{"formula": "C10H2Cl2O2S2", "sg": "P2_1/c", "case": "P = 4 GPa", "xc": "r2SCAN+D3(BJ)", "cell parameter a [Å]": 3.486, "lattice constant b [Å]": 18.95, "c lattice constant [Å]": 12.86, "mass per unit volume [g/cm³]": 2.272, "mean NN distance [Å]": 1.348, "minimum distance from H to its nearest neighbors [Å]": 1.073, "expt.": "C10H2Cl2O2S2 (P21/c): a = 3.851, b = 19.822, c = 13.742 Å (single crystal, 100 K, single-crystal X-ray diffraction, on the paper's own axes)"}
{"formula": "Pd5Mn", "sg": "Amm2", "xc": "BEEF-vdW", "magnetic moment [μ_B/atom]": 0.89}
{"formula": "BiAuCs2", "sg": "Cmcm", "case": "(001) biaxial strain, ε = +1.5%", "xc": "PET-OMat-S (machine-learned potential)", "mean atomic volume [Å3/atom]": 47.2}
{"formula": "SrCdSSe", "sg": "R3m", "xc": "r²SCAN", "mh* (harmonic average over directions) [m₀]": 0.576, "polycrystalline shear modulus in the Voigt-Reuss-Hill approximation [GPa]": 21.07, "polycrystalline Young's modulus (Hill) [GPa]": 56.50, "stiffness matrix element C11 [GPa]": 89.26, "stiffness matrix element C12 [GPa]": 50.76}